Formula  Space group  Case  Functional  Result  measured
orthorhombic RbCuBr3  Pbcn, No. 60  -  r2SCAN+rVV10  computed least direct gap 0.59 eV  -
orthorhombic CsFe2O3(OH)  Ama2, No. 40  -  PBE  volume 16.2 Å³/atom  -
AlB2-type ScZn2  -  -  PBE  density 5.55 g/cm³; energy above competing phases -31 meV/atom; cohesive energy 2.49 eV/atom; states at Fermi level 0.73 per eV per atom  -
orthorhombic YSc2UO6  Pmc21, No. 26  -  PBEsol, harmonic  lowest optical phonon at Γ (negative if imaginary) by PBEsol 66 cm⁻¹; highest phonon at Γ without the LO shift by PBEsol 571 cm⁻¹; lowest phonon among the waves that double the cell (negative if imaginary) by PBEsol 44 cm⁻¹; most imaginary phonon (negative, or 0 if there is none) by PBEsol 0 cm⁻¹; top of the phonon spectrum by PBEsol 577 cm⁻¹; mean phonon frequency by PBEsol 302 cm⁻¹  -
monoclinic Tl2TeCl6  P21/c, No. 14  -  PBE  volume 33.9 Å³/atom  Tl2TeCl6 (Fm-3m): volume = 28.68 Å³/atom (diffraction)
orthorhombic CsCoF4  Cmcm, No. 63  -  r2SCAN+U  computed band gap 2.78 eV  -
hexagonal BaPtTe  P63/mmc, No. 194  -  r2SCAN  density 8.72 g/cm³; cohesive energy 4.62 eV/atom; states at Fermi level 0.075 per eV per atom  -
HgMo3Se3  P63/m  -  r2SCAN  density 6.84 g/cm³; energy above competing phases 78 meV/atom; cohesive energy 3.97 eV/atom  -
CuAuI2  I-42d  -  r2SCAN+D3  magnetic moment 0.00 μB/atom  -
tetragonal Ti2Co  I4/mmm, No. 139  -  PBE  formation energy -0.29 eV/atom  -
hexagonal CsRuO3  P63/mmc, No. 194  -  r2SCAN+rVV10  largest atomic moment 1.63 μB; magnetisation 0.39 T  -
cubic ScCu4Sn  F-43m, No. 216  -  r2SCAN  volume 14.5 Å³/atom  -
monoclinic Mg5CdS6  Cm, No. 8  -  r2SCANh  computed band gap 4.12 eV  -
triclinic ordered W0.75Mo0.25O2  P1, No. 1  non-spin-polarized  r2SCAN  bulk modulus 269 GPa  -
NaBiS2  I41/amd  -  HSE06 with spin-orbit coupling  computed band gap 0.25 eV  NaBiS2 (alloy, Fm-3m): band gap = 1.4 eV (nanostructure, optical absorption)
tetragonal EuRh4As3  P4/mmm, No. 123  -  r2SCAN  magnetic moment 0.88 μB/atom  -